Calculated properties

As measured, GaAs (F-43m) at ambient pressure has a highest zone-centre phonon of 269 cm⁻¹ (far-infrared ellipsometry). Tersoff (force field) predicts that SC16 gallium arsenide (under 2 GPa pressure) (remark: doubtful: the result may have an error that comes from the set-up or the analysis; without LO-TO splitting) has an ω_max(Γ) of 400 cm^-1.
DFT (PBEsol) gives Pb2ZrSnO6 (#225) (remark: without LO-TO splitting) an ω_max(Γ) of 814 cm^-1.
MACE-MPA-0 (machine-learned potential) predicts that Pt6ZnSi (P4/mmm) (remark: without LO-TO splitting) has an ω_max(Γ) of 187 cm^-1.
optB88-vdW gives 1T-hafnium diselenide (#164) (+1.5% biaxial strain parallel to (0001)) (remark: without LO-TO splitting) an ω_max(Γ) of 204 cm^-1.
As measured, unstrained C (diamond, Fd-3m) has a highest zone-centre phonon of 1331 cm⁻¹ (Raman). DFT (PBE) gives cubic diamond (carbon) (-1% biaxial strain parallel to (111)) (remark: without LO-TO splitting) an ω_max(Γ) of 1329 cm^-1.
DFT (PBEsol) predicts that RuSi2 (Fm-3m) (on the lattice of CoSi2) (remark: without LO-TO splitting) has an ω_max(Γ) of 401 cm^-1.
rigid-ion Morse (force field) predicts that BaCaSn2O6 (P4/mmm) (remark: without LO-TO splitting) has an ω_max(Γ) of 790 cm^-1.
PBE+D3(BJ) predicts that iridium diselenide (#164) (+2.4% equibiaxial strain in (0001), other strain components zero) (remark: without LO-TO splitting) has an ω_max(Γ) of 210 cm^-1.
SevenNet-l3i5 (machine-learned potential) predicts that La2TiGaS6 (#225) (remark: without LO-TO splitting) has an ω_max(Γ) of 423 cm^-1.
PET-OMat-S (machine-learned potential) predicts that NbSiC2 (#186) (remark: without LO-TO splitting) has an ω_max(Γ) of 695 cm^-1.
GFN1-xTB (tight binding) gives Al4As3Sb (R3m) (-1% biaxial strain in the (0001) plane) (remark: without LO-TO splitting) an ω_max(Γ) of 411 cm^-1.
r2SCAN+D3(BJ)-ATM predicts that K2S3 (Cmc21) (+3% biaxial strain in the (001) plane, other dimensions held) (remark: without LO-TO splitting) has an ω_max(Γ) of 460 cm^-1.
GFN1-xTB (tight binding) gives Ga2AlAs3 (#44) (+1.6% equibiaxial strain in (001), other strain components zero) (remark: without LO-TO splitting) an ω_max(Γ) of 306 cm^-1.
PET-OMat-S (machine-learned potential) gives Mo5Ni (#187) (remark: without LO-TO splitting) an ω_max(Γ) of 242 cm^-1.
MACE-MPA-0 (machine-learned potential) predicts that ScAlO3 (Cm) (remark: without LO-TO splitting) has an ω_max(Γ) of 709 cm^-1.
MACE-MPA-0 (machine-learned potential) predicts that BaSrZr2O6 (#25) (remark: without LO-TO splitting) has an ω_max(Γ) of 746 cm^-1.
DFT (PBEsol) predicts that PZT 50/50 (#107) (remark: without LO-TO splitting) has an ω_max(Γ) of 799 cm^-1.
Measurements on InN (F-43m) find a highest zone-centre phonon of 457 cm⁻¹ (film, Raman scattering). DFT (PBEsol) gives w-indium nitride (+1.5% biaxial strain parallel to (0001)) (remark: without LO-TO splitting) an ω_max(Γ) of 547 cm^-1.
DFT-LDA predicts that a free-standing 2D crystal of bismuth selenide (remark: without LO-TO splitting) has an ω_max(Γ) of 185 cm^-1.
PBEsol+SOC predicts that a sheet of PtSe2 (+1% uniaxial strain in its plane, at right angles to a shortest lattice vector) (remark: without LO-TO splitting) has an ω_max(Γ) of 231 cm^-1.
In experiments on CeO2 (Fm-3m), the highest zone-centre phonon is 465 cm⁻¹ (fluorite). SCAN predicts that cubic ceria (remark: doubtful; without LO-TO splitting) has an ω_max(Γ) of 427 cm^-1.
MACE-MPA-0 (machine-learned potential) gives HfTa3Al2C2 (#156) (remark: without LO-TO splitting) an ω_max(Γ) of 554 cm^-1.
MACE-MPA-0 (machine-learned potential) gives Ir2GeSi (#11) (remark: without LO-TO splitting) an ω_max(Γ) of 400 cm^-1.
PET-OMat-S (machine-learned potential) predicts that LaSi2 (P6/mmm) (on the lattice of LaGa2) (remark: without LO-TO splitting) has an ω_max(Γ) of 270 cm^-1.